Computed values

CuSc2Mg2 [No. 139] was studied in optB86b-vdW, where its calculated band gap equals 0.00 eV.
Within RS-DDH, titanium dioxide [No. 227] is found to have a calculated band gap of 6.35 eV. Experimentally, TiO2 (TiO2(B)) has a band gap of 3.0 eV (n-type).
Within r2SCAN+rVV10+SOC, WPd2 [Immm] is found to have a calculated band gap of 0.00 eV.
Within B3PW91, MoMgN2 [No. 194] (pressurized to 6 GPa) is found to have a calculated band gap of 1.77 eV.
Within vdW-DF-cx, NbHf2Te6 [No. 162] is found to have a calculated band gap of 0.00 eV.
Within HSE, In5Au [No. 123] is found to have a calculated band gap of 0.00 eV.
BiSc3Te6 [R3m] was studied in HSE, where its calculated band gap equals 0.77 eV.
Within HSE, OsRbF6 [No. 166] (with the lattice vectors of CsOsF6) is found to have a calculated band gap of 3.72 eV.
lutetium arsenate [No. 13] (with the lattice vectors of LuVO4) was studied in HSE, where its calculated band gap equals 4.63 eV.
Ti2Hf2CN3 [No. 25] was studied in WC, where its calculated band gap equals 0.00 eV.
zinc telluride [No. 181] (+2.25% [0001] uniaxial strain, lateral dimensions fixed) was studied in WC, where its calculated band gap equals 0.49 eV. Experiment gives unstrained ZnTe (F-43m) a band gap of 2.26 eV.
Within r2SCAN-L, MgRuO4 [Pnc2] is found to have a calculated band gap of 0.00 eV.
Within GGA-PBEsol, InZrMg2 [No. 123] is found to have a calculated band gap of 0.00 eV.
CuNiWTa [No. 47] was studied in HSE12, where its calculated band gap equals 0.00 eV.
Within HSE, Al2CS [P-4m2] (+2.25% shear strain between [001] and [110]) is found to have a calculated band gap of 1.16 eV.
Within optB88-vdW, CdI2-type SiS2 [P-3m1] (+1.5% uniaxial strain along [11-20]) is found to have a calculated band gap of 1.16 eV.